Calculated properties

ordered ZnS0.5Se0.25Te0.25 (I-4, tetragonal), Li(i)⁰ defect, 32-atom cell by r²SCAN → calculated largest spacing between adjacent energy levels near the Fermi level 1.991 eV, calculated occupied-unoccupied gap 0.000 eV
ZnCu2SiS2Se2 (Fmm2, orthorhombic), B(Si) defect, 1 in 4 by OFR2 → calculated largest spacing between adjacent energy levels near the Fermi level 1.051 eV, calculated occupied-unoccupied gap 0.000 eV
InK3P2 (C2/c, monoclinic), As(P) defect, 1 in 8 by HSE → calculated largest spacing between adjacent energy levels near the Fermi level 1.454 eV, calculated occupied-unoccupied gap 1.454 eV
Al2RhIrFe2Ti2 (P-4m2, tetragonal), Ti(Rh)⁰ defect, 32-atom cell by CAM-B3LYP (remark: doubtful) → calculated largest spacing between adjacent energy levels near the Fermi level 2.300 eV, calculated occupied-unoccupied gap 2.300 eV
NaO3Cl (P213, cubic), Mg(Na) defect, 1 in 8 by r2SCAN+D4 → calculated largest spacing between adjacent energy levels near the Fermi level 4.537 eV, calculated occupied-unoccupied gap 0.222 eV
GeSi13 (C2, monoclinic), Ge(Si)⁰ defect (site 2 of 7), 56-atom cell by HISS+SOC → calculated largest spacing between adjacent energy levels near the Fermi level 1.378 eV, calculated occupied-unoccupied gap 1.378 eV
Zn4Sn8Cd4O15N (Cm, monoclinic) by HSE06+D3(BJ) → calculated largest spacing between adjacent energy levels near the Fermi level 0.211 eV, calculated occupied-unoccupied gap 0.211 eV, largest local spin magnetic moment μ_spin 0.244 μB
HfTi2SiC4 (P3m1), In substituting for Ti (site 1 of 2), 1 in 8 by HSE → calculated largest spacing between adjacent energy levels near the Fermi level 1.505 eV, calculated occupied-unoccupied gap 0.000 eV, total spin moment per cell 1 μB, largest local spin magnetic moment μ_spin 0.136 μB
SnGe2STe2 (Pm) by optB88-vdW → calculated largest spacing between adjacent energy levels near the Fermi level 0.851 eV, calculated occupied-unoccupied gap 0.851 eV
kesterite Cu2ZnGeS4 (I-4), Se substituting for Cu (site 2 of 2), 1 in 8 by HSE (remark: doubtful: a hybrid seldom loses a moment, so this one has probably kept a false state from its start) → calculated largest spacing between adjacent energy levels near the Fermi level 1.370 eV, calculated occupied-unoccupied gap 0.000 eV, total spin moment per cell 0.000 μB, largest local spin magnetic moment μ_spin 0.000 μB; vs lab value: undoped Cu2ZnGeS4 (I-4): band gap = 2.25 eV (single crystal, spectroscopic ellipsometry at room temperature)
orthorhombic yttrium indium oxide, Ga(In) defect, 25% Ga by DD-r2SCANH → calculated largest spacing between adjacent energy levels near the Fermi level 5.547 eV, calculated occupied-unoccupied gap 5.547 eV; vs lab value: undoped YInO3 (P63cm): band gap = 3.8 eV (powder, diffuse reflectance edge)
Ba2OsBiO6 (R-3) by HSE (remark: not the ground state) → calculated largest spacing between adjacent energy levels near the Fermi level 2.191 eV, calculated occupied-unoccupied gap 2.191 eV, largest local spin magnetic moment μ_spin 1.695 μB
Y2VPO8 (I-4m2), N substituting for O (next to 1 P), 1 in 24 by GGA-PBEsol (remark: doubtful) → calculated largest spacing between adjacent energy levels near the Fermi level 1.711 eV
ordered In0.25Ga0.5Al0.25As (Amm2, orthorhombic), Ge(In) defect, 1 in 8 by HSE → calculated largest spacing between adjacent energy levels near the Fermi level 1.059 eV, calculated occupied-unoccupied gap 0.000 eV
ordered K0.5Na0.5TaO3 (Amm2, orthorhombic), W(Ta) defect, 1 in 6 by HSE → calculated largest spacing between adjacent energy levels near the Fermi level 2.881 eV, calculated occupied-unoccupied gap 0.000 eV
HgAg2GeS2Se2 (C2, monoclinic) by r²SCAN → calculated largest spacing between adjacent energy levels near the Fermi level 0.366 eV, calculated occupied-unoccupied gap 0.366 eV